First-principles data

* Ba3SrTa2O9 [P-3m1]: MN15 cell volume per atom 15.3 Å³ per atom; vs experiment: Ba3SrTa2O9 (P63/mmc): volume = 16.34 Å³/atom (diffraction)
* As$_2$BiLa$_6$P$_2$Sb [No. 12]: MACE-MPA-0 (machine-learned potential) cell volume per atom 31.2 Å³ per atom
* ordered CaS$_{0.2}$Se$_{0.8}$ [No. 71]: PET-OMAD-S (machine-learned potential) cell volume per atom 24.6 Å³ per atom
* ScAg2Ga2 [I4/mmm]: GGA-PBEsol cell volume per atom 18.0 Å³ per atom
* Ca$_4$ClHN$_2$ [No. 166]: r²SCAN cell volume per atom 17.4 Å³ per atom
* In$_4$N$_3$P [No. 215]: PET-OMAD-S (machine-learned potential) cell volume per atom 17.7 Å³ per atom
* B$_2$Fe$_2$In [No. 65]: MACE-MPA-0 (machine-learned potential) (remark: not the ground state) cell volume per atom 10.4 Å³ per atom
* O$_2$RbSb [No. 15]: r²SCAN cell volume per atom 21.1 Å³ per atom
* GaSiSr [No. 187]: GAM cell volume per atom 24.5 Å³ per atom
* Pb4Ge2S3Se3 [C2/m]: GGA-PBEsol cell volume per atom 24.9 Å³ per atom
* Ag$_2$AlGaSr [No. 44]: rev-vdW-DF2 cell volume per atom 22.0 Å³ per atom
* L12 Co$_3$Ta, biaxially strained by +0.8% in the (111) plane: PET-MAD-S 1.6 (machine-learned potential) cell volume per atom 11.8 Å³ per atom; vs experiment: unstrained Co3Ta (Pm-3m): volume = 12.36 Å³/atom (diffraction)
* cubic AsB [No. 216], biaxially strained by -1% in the (110) plane: GFN1-xTB (tight binding) cell volume per atom 12.8 Å³ per atom; vs experiment: unstrained AsB (F-43m): volume = 13.63 Å³/atom (diffraction)
* As$_2$BaCrNi [No. 119], under an applied pressure of 8 GPa: GGA-PBEsol cell volume per atom 18.1 Å³ per atom
* BaPbHf2O6 [Imm2]: MACE-MPA-0+D3(BJ) (machine-learned potential) cell volume per atom 14.5 Å³ per atom
* O$_2$P$_2$Te [No. 139]: r2SCAN+D3(BJ)-ATM cell volume per atom 14.1 Å³ per atom
* InGa3P2Sb2 [C2]: PET-OMat-S (machine-learned potential) cell volume per atom 26.4 Å³ per atom
* CsIr$_3$Rb$_2$Se$_6$ [No. 8]: MACE-MPA-0 (machine-learned potential) cell volume per atom 25.4 Å³ per atom
* In4NP3 [R3m], +1% biaxial strain in the (0001) plane: GFN1-xTB (tight binding) cell volume per atom 24.7 Å³ per atom
* wolframite-type MgO$_4$W [No. 13]: DFT-LDA cell volume per atom 10.6 Å³ per atom; vs experiment: volume = 10.98 Å³/atom (diffraction)
* S$_3$SeSn$_6$Te$_2$ [No. 8]: PET-MAD-S 1.6 (machine-learned potential) cell volume per atom 28.6 Å³ per atom
* MgScNO [P4/mmm]: DFT-LDA cell volume per atom 10.2 Å³ per atom
* C$_3$CrSiTa [No. 156]: HISS cell volume per atom 12.0 Å³ per atom
* V$_3$Zn [No. 65]: SevenNet-l3i5 (machine-learned potential) cell volume per atom 13.6 Å³ per atom